Computed values

TiWPtCu intermetallic [Pmmm, no. 47]
functional: PBEsol
N(E) within ~0.2 eV of E$_F$: 0.755 states/eV per atom
Fermi-surface average of v$_F$: 4.138 10⁵ m/s
polycrystalline shear modulus in the Voigt-Reuss-Hill approximation: 84.04 GPa
E$_{VRH}$: 224.7 GPa
directionally averaged bare plasma frequency: 5.838 eV
directionally averaged resistivity–mean free path product: 7.799 10⁻¹⁶ Ω m²

lanthanum yttrium tungsten nitride (LaYW$_2$N$_6$) [Amm2, no. 38]
functional: PBEsol
average electronic part of the relative permittivity: 8.547
orientationally averaged refractive index in the long-wavelength limit: 2.924

LaFeO3 [Imma]
functional: BEEF-vdW
N(E) within ~0.2 eV of E$_F$: 0.556 states/eV per atom
spin polarisation near the Fermi level: -49.83 %
maximum local spin moment: 3.164 μ_B
measured: LaFeO3 (orthorhombic perovskite, Pnma): ordered moment 4.4 μB (for Fe, neutron diffraction)

La$_2$AgIn$_3$ intermetallic [P3m1, no. 156], at 3 GPa
functional: r2SCAN
frequency of the lowest Γ-point optical mode (negative values denote imaginary frequencies): 79.65 1/cm

MnCo2AgN [P4/mmm]
functional: LDA
remark: doubtful
atomic volume: 10.5 Å3/atom

ordered In$_{0.25}$Ga$_{0.75}$P [R3m, no. 160]
functional: PET-MAD-S 1.6 (machine-learned potential)
atomic volume: 21.6 Å3/atom

Ga$_2$NP [R3m, no. 160], +3% biaxial strain in the (0001) plane, other dimensions held
functional: r2SCAN
mean nearest-neighbour (NN) spacing: 2.106 Å
smallest first-neighbour distance of phosphorus: 2.286 Å
longest P–neighbour distance in the first coordination sphere: 2.367 Å

titanium indium oxide (Ti$_3$InO) [Cmmm, no. 65]
functional: MACE-MPA-0 (machine-learned potential)
polycrystalline shear modulus in the Voigt-Reuss-Hill approximation: 46.66 GPa
E$_{VRH}$: 123.1 GPa
Voigt-Reuss-Hill Poisson ratio ν$_{VRH}$: 0.319
polycrystalline P-wave velocity: 5.426 km/s
v$_t$ (polycrystal): 2.796 km/s
θ$_D$ from elastic constants: 375.7 K

KRb2BP2 [I4/mmm, No. 139]
functional: r2SCANh
computed E$_g$^dir: 1.987 eV

B1 ZnO, -0.75% uniaxial strain along [001]
functional: QSGW
computed E$_g$^dir: 4.872 eV
measured: unstrained ZnO (P63mc): band gap 3.4 eV (0 K)

La$_2$Co$_4$SbAs$_3$ [Amm2, no. 38]
functional: r2SCAN
computed E$_g$: 0.00 eV

MgNbVO$_2$F$_8$ [Cm, no. 8]
functional: rVV10
frequency of the lowest Γ-point optical mode (negative values denote imaginary frequencies): 41.87 1/cm

ZnSiN2 [R3m], at 2.5 GPa
functional: DSH
computed E$_g$^dir: 2.362 eV

orthorhombic Cu$_2$GeSe$_3$, -1% biaxial strain in the (001) plane
functional: BEEF-vdW
atomic volume: 22.8 Å3/atom
measured: unstrained Cu2GeSe3 (Cc): volume 21.48 Å³/atom (293 K, diffraction)

CaFe$_2$Al$_3$ intermetallic [P4/mmm, no. 123], on the lattice of CaRu2Al3
functional: r2SCAN
magnetization M: 0.76 Bohr magnetons per atom

Sc2ZrGaN [P4/mmm]
functional: r2SCAN
computed E$_g$: 0.00 eV

sodium strontium lanthanum sulfide (NaSr$_2$LaS$_4$) [P2/m, no. 10]
functional: PET-OMAD-S (machine-learned potential)
polycrystalline shear modulus in the Voigt-Reuss-Hill approximation: 25.42 GPa
E$_{VRH}$: 65.51 GPa
Voigt-Reuss-Hill Poisson ratio ν$_{VRH}$: 0.289
polycrystalline P-wave velocity: 4.771 km/s
v$_t$ (polycrystal): 2.601 km/s
θ$_D$ from elastic constants: 292.6 K

CaPb4S5 [Immm]
functional: HSE06
computed E$_g$^dir: 1.414 eV

Nb$_2$MoAu intermetallic [Fm$\bar{3}$m, no. 225]
functional: BEEF-vdW
atomic volume: 17.6 Å3/atom

silver chloride (AgCl) [P6$_3$/mmc, no. 194]
functional: WC
atomic volume: 19.7 Å3/atom
measured: AgCl (Fm-3m): volume 21.33 Å³/atom (diffraction)

TiNb3 [P4/mmm]
functional: PET-OMAD-S (machine-learned potential)
remark: without LO-TO splitting
top zone-centre optical mode: 221 1/cm

Nb$_3$Mo$_2$Pd intermetallic [P4/mmm, no. 123]
functional: r2SCAN-L
N(E) within ~0.2 eV of E$_F$: 0.911 states/eV per atom

Ca3SbBr3 [Pm-3m]
functional: r2SCAN+D3(BJ)
static dielectric constant: 10.4

Ti$_5$Pd intermetallic [P4/mmm, no. 123]
functional: LDA
formation energy per atom: -0.20 eV/atom

MoSi$_3$C$_4$ [P3m1, no. 156]
functional: MS-PBEl
remark: doubtful: it includes the strain energy of another functional's geometry
formation energy per atom: 0.05 eV/atom

In3B2P3As2 [Imm2]
functional: MACE-MPA-0 (machine-learned potential)
remark: without LO-TO splitting
top zone-centre optical mode: 458 1/cm

strontium lead tin telluride (SrPb$_2$SnTe$_4$) [P4/mmm, no. 123]
functional: HSE06
computed E$_g$: 1.06 eV

magnesium cobalt germanide (MgCoGe) [P4/nmm, no. 129], +1.5% biaxial strain in the (001) plane
functional: HISS
N(E) within ~0.2 eV of E$_F$: 0.282 states/eV per atom
ΔE vs. the undeformed cell: 4.265 meV per atom
direction-averaged in-plane stress σ$_{ip}$ (positive for tension): 3.042 GPa

CdHg2Cu2Te5 [R3m]
functional: PET-OMAD-S (machine-learned potential)
polycrystalline shear modulus in the Voigt-Reuss-Hill approximation: 9.54 GPa
E$_{VRH}$: 26.78 GPa
elastic modulus C$_{11}$: 61.23 GPa
elastic modulus C$_{12}$: 39.41 GPa
elastic modulus C$_{13}$: 34.39 GPa
elastic modulus C$_{33}$: 78.36 GPa

ThTeF2 [Pmmn], -1.6% uniaxial strain along [001]
functional: Hartree-Fock
ΔE vs. the undeformed cell: 1.707 meV per atom
applied uniaxial stress (σ > 0 for tension): -1.651 GPa

La2Ir2Zn [Immm]
functional: PBEsol
computed E$_g$: 0.00 eV

lanthanum rhodium germanide (La$_2$Rh$_3$Ge) [R$\bar{3}$m, no. 166], -1.5% biaxial strain in the (0001) plane
functional: HSE06
remark: without LO-TO splitting
top zone-centre optical mode: 258 1/cm